{"compound": "CsCoCl3", "space_group": "P63/mmc", "method": "r2SCAN+rVV10", "density [g/cm³]": 3.78}
{"compound": "NaBe2CrO4", "space_group": "R-3m", "method": "r2SCAN+U", "volume [Å³ per atom]": 8.6}
{"compound": "monoclinic CsSbP2S6", "space_group": "P2_1, no. 4", "method": "r2SCAN+rVV10", "volume [Å³ per atom]": 26.6}
{"compound": "cubic CsTaF6 (cesium hexafluorotantalate)", "space_group": "Fm-3m, no. 225", "method": "DFT-PBE", "volume [Å³ per atom]": 30.8}
{"compound": "tetragonal LiTlHgTe2", "space_group": "I-4m2, no. 119", "method": "HSEsol", "theoretical least direct gap [eV]": 1.60, "density [g/cm³]": 7.70, "energy above competing phases [meV/atom]": 21}
{"compound": "monoclinic Fe3VS4", "space_group": "Cc, no. 9", "method": "r2SCAN+rVV10", "largest altermagnetic splitting [eV]": 0.17, "mean altermagnetic splitting [eV]": 0.032, "lead of the best altermagnetic order over the best other [meV per magnetic atom]": 65.1}
{"compound": "Na3Fe2N4", "space_group": "P-1", "method": "DFT (r2SCAN)", "bulk modulus [GPa]": 61}
{"compound": "tetragonal Mn2Ge", "space_group": "I4/mmm, no. 139", "method": "DFT (r2SCAN)", "formation energy [eV per atom]": -0.16}
{"compound": "monoclinic Ti2N2ClF", "space_group": "P2_1/m, no. 11", "method": "r2SCAN+rVV10", "bulk modulus [GPa]": 53}
{"compound": "c-boron nitride", "system": "compare: structure", "method": "DFT (LDA)", "volume in LDA [Å³ per atom]": 5.74, "formation energy in LDA [eV per atom]": -1.560, "measured": "volume = 5.91 Å³/atom (diffraction), formation enthalpy = -266.8 kJ/mol (cubic (c-BN), 298 K, fluorine combustion calorimetry)"}
{"compound": "tetragonal gadolinium oxyhydroxide", "method": "DFT (r2SCAN)", "largest atomic moment [μB]": 6.86, "magnetisation [T]": 0.00, "lead of parallel spins over the best other order [meV per magnetic atom]": -3}
{"compound": "hexagonal FeNb2S6", "space_group": "P6_3/mcm, no. 193", "method": "r2SCAN+rVV10", "volume [Å³ per atom]": 18.5}